Calculated properties

[PBEsol] Ra2SrHf2O7 (I4/mmm): effective mass of electrons = 0.51 m_e
[LDA] Cu3AsSe2S2 (Cmm2): heat of formation = -0.23 eV per atom
[PET-OMat-S (machine-learned potential)] ordered AlP0.6As0.4 (I-4m2): heat of formation = -0.56 eV per atom
[N12] D03 Fe3Ge: near-Fermi-level density of states (DOS, window half-width ≈ 0.2 eV) = 0.790 states/eV per atom, Fermi velocity averaged over the Fermi surface = 2.483 10⁵ m/s, electron spin polarization in an energy window around E_F = -24.03 %, largest atomic spin magnetic moment = 2.434 μB; vs experiment: Fe3Ge (Pm-3m): ordered moment = 2.2 μB (for Fe, magnetization and Mossbauer spectroscopy)
[HISS] CsPbBr3 (I4/mcm): cell volume per atom = 40.5 Å³/atom; vs experiment: CsPbBr3 (Pnma): volume = 39.83 Å³/atom (diffraction)
[PBEsol] YInAl2N4 (I-4): heat of formation = -1.08 eV per atom
[PET-MAD-S 1.6 (machine-learned potential)] β-MoB (remark: without LO-TO splitting): top zone-centre optical mode = 638 cm^-1
[r2SCAN+SOC] Ag5Y (P4/mmm): near-Fermi-level density of states (DOS, window half-width ≈ 0.2 eV) = 0.359 states/eV per atom
[HSE06] RbH2PO3S (Cm), same cell size and shape as KH2PO3S: calculated band gap = 6.17 eV
[PBEsol] BePb2SSe2 (P-3m1): cell volume per atom = 22.4 Å³/atom
[PBEsol+SOC] RuCoGa2 (P4/mmm): calculated band gap = 0.00 eV
[r2SCAN] Pb3BeN2O (P4/mmm) (remark: doubtful): heat of formation = -0.07 eV per atom
[MACE-MPA-0 (machine-learned potential)] Li3AlGa2O6 (C2/m): min. optical phonon freq. at Γ (imag. as negative) = 150.4 cm^-1
[BEEF-vdW] W3TaRh2 (Fmm2): near-Fermi-level density of states (DOS, window half-width ≈ 0.2 eV) = 0.976 states/eV per atom
[PBEsol] Li7TaO6 (R3), -2.25% biaxial strain in the (11-20) plane: cell volume per atom = 8.9 Å³/atom
[LDA] B2 PdCu (Pm-3m): near-Fermi-level density of states (DOS, window half-width ≈ 0.2 eV) = 0.983 states/eV per atom, Fermi velocity averaged over the Fermi surface = 3.126 10⁵ m/s
[HSE06] FePd5 (P-62m): near-Fermi-level density of states (DOS, window half-width ≈ 0.2 eV) = 0.368 states/eV per atom, electron spin polarization in an energy window around E_F = -35.64 %, largest atomic spin magnetic moment = 3.879 μB
[r2SCAN] BaSrCdMoO6 (F-43m), on the lattice of BaSrZnMoO6 (remark: without LO-TO splitting): top zone-centre optical mode = 932 cm^-1
[LDA] BaY2S3 (P-3m1): heat of formation = -2.27 eV per atom
[PBEsol] HfRu2Cd (P4/mmm): bulk modulus B = 196 GPa
[BEEF-vdW] AgAuCuSbSe4 (I-4): near-Fermi-level density of states (DOS, window half-width ≈ 0.4 eV) = 0.497 states/eV per atom, alloy formation enthalpy from the I-42m parent compounds Ag2CuSbSe4 and Au2CuSbSe4 = 1.054 meV per atom
[r2SCAN] Ca2Cd3Se4Te (Cm), [100] axis strained uniaxially by +2.25%: energy difference ΔE with respect to the unstrained lattice = 2.913 meV per atom, applied uniaxial stress (σ > 0 for tension) = 1.579 GPa
[AM05] rhombohedral KNbO3, +0.8% equibiaxial strain in (11-20): cell volume per atom = 13.0 Å³/atom; vs experiment: unstrained KNbO3 (P4mm): volume = 12.98 Å³/atom (diffraction)
[PBEsol] Cs3RbBr3I (Amm2): mean high-frequency relative permittivity = 2.709, zero-frequency electronic refractive index (directional average) = 1.646
[HSE06] CaFeOS (P21): cell volume per atom = 17.9 Å³/atom; vs experiment: CaFeOS (P63mc): volume = 17.29 Å³/atom (293 K, diffraction)
[PBEsol] WRu2Ni (P4/mmm), uniaxial [001] strain of +2%, laterally clamped (remark: without LO-TO splitting): top zone-centre optical mode = 223 cm^-1
[PET-OMAD-S (machine-learned potential)] Rh2PdZn3 (P4/mmm), at 12 gigapascals: cell volume per atom = 12.5 Å³/atom
[PBEsol] K2LiScI5Br (Cm): highest Γ-point phonon frequency of the simulation cell = 243.3 cm^-1, alloy formation enthalpy from the I4/m parent compounds K2LiScBr6 and K2LiScI6 = 1.990 meV per atom
[AK13] Ga4AlP2As3 (R3m): effective mass of electrons = 0.17 m_e
[r2SCAN] BaAgZn2Ga (Imm2), at 1 gigapascals (remark: without LO-TO splitting): top zone-centre optical mode = 176 cm^-1
[r2SCAN+D3(BJ)] CaI2 (R-3m): cell volume per atom = 40.6 Å³/atom
[LDA] LaIrIn5 (P4/mmm): near-Fermi-level density of states (DOS, window half-width ≈ 0.2 eV) = 0.322 states/eV per atom